crystal; space group; system; theory; remark; atomic volume [Å^3/atom]; experimental value
Si5C4Ge; Imm2; -1.5% biaxial strain in the (001) plane; DFT-r2SCAN; -; 11.7; -
wurtzite CdTe; P63mc, #186; -; DFT-PBE; -; 36.8; CdTe (F-43m): volume = 34.01 Å³/atom (diffraction)
HfWTi2O8; Pmmm, #47; -; DFT-PBE; -; 11.4; -
Ag2Co2AlGaO6; Pmm2; no spin; DFT-PBE; -; 11.4; -
Cs2Sn2PtS4; Fmmm, #69; -; DFT-PBE; -; 35.5; -
tetragonal perovskite BaTiO3; -; -1.2% biaxial strain in the (001) plane; rigid-ion Morse (force field); doubtful; 12.7; unstrained BaTiO3 (P4mm): volume = 12.86 Å³/atom (diffraction)
Rh3Cu3Al2; R-3m, #166; at 8 GPa; DFT-PBE; -; 13.0; -
Si3GeSn2; Imm2, #44; +3% uniaxial strain along [010]; GFN1-xTB (tight binding); -; 25.8; -
GeSb2Se4; I-4m2, #119; at 1 GPa; DFT-PBE; -; 26.1; -
Pt3SSe5; P3m1; +3% biaxial strain in the (0001) plane; DFT (LDA); -; 19.2; -
W2Ta2SSe7; P3m1; -; PBE+D3(BJ); -; 20.3; -
MgCoO3; Pm-3m, #221; -; DFT-PBEsol; -; 9.7; -